formula, space group, system, method, remark, volume [Å³/atom], observed
FePd6Cu, "P4/mmm, no. 123", -, DFT-PBEsol, -, 14, -
Rh7Li, Fm-3m, -, BLYP, -, 15, -
SbAlCl6, "C2/m, no. 12", -0.5% biaxial strain in the (010) plane, r2SCAN+D3(BJ), -, 29, -
BaEuAg2Cu2Ge4, "C222, no. 21", -1% uniaxial strain along [001], DFT-PBEsol, -, 20, -
Li2CuSbS4, Pc, -, DFT (r2SCAN), -, 21, -
Pb5HgSe6, C2/m, +1.5% biaxial strain in the (001) plane, hybrid DFT (HSE06), -, 29, -
ordered PbHgS1.5Se0.5, "R3m, no. 160", -, DFT-PBEsol, -, 24, -
Ag2ZnSnSTe3, "Cm, no. 8", -, MACE-MPA-0 (machine-learned potential), -, 30, -
MoPt2S6, "C2/m, no. 12", -, r2SCAN+rVV10, -, 19, -
Ni2Co7, "Immm, no. 71", -1% biaxial strain in the (100) plane, DFT (r2SCAN), -, 11, -
FeNiGa2, "P4/mmm, no. 123", -, SevenNet-0 (machine-learned potential), -, 12, -
Mg2SeTe, Pmc21, Pm order with 67% unlike pairs, MACE-MPA-0 (machine-learned potential), -, 30, -
Ti4SnN2, Cmcm, -, DFT-PBEsol, -, 13, -
MgGa2SnN4, "Pmm2, no. 25", -, DFT-PBEsol, -, 13, -
Pu4LaCo3, "I4/mcm, no. 140", -, BEEF-vdW, doubtful, 22, -
TiFe2Al, P4/mmm, -2.25% biaxial strain in the (100) plane, EAM (force field), -, 14, -
δ-gallium selenide, "P6_3mc, no. 186", -, HSE06+D3, -, 25, volume = 24.41 Å³/atom (diffraction)
Ta4FeP, "P4/mcc, no. 124", +2.4% biaxial strain in the (001) plane, DFT-PBEsol, -, 16, -
carbon diselenide (CSe2), "Pbcn, no. 60", -, rVV10, -, 29, -
CaF2-type platinum dialuminide, -, -1% uniaxial strain along [111], DFT-PBEsol, -, 17, unstrained PtAl2 (Fm-3m): volume = 17.20 Å³/atom (diffraction)
DyCo4Pb4Sn2, I-42m, -, DFT-PBE, -, 21, -
Ca3As2, P63/mmc, -, PET-OMat-S+D3(BJ) (machine-learned potential), -, 32, -
Fr3KBr4, "Cmmm, no. 65", +3% uniaxial strain along [010], DFT-PBEsol, -, 47, -
V3Hf4Ga, "Pmmm, no. 47", -, DFT-PBEsol, -, 18, -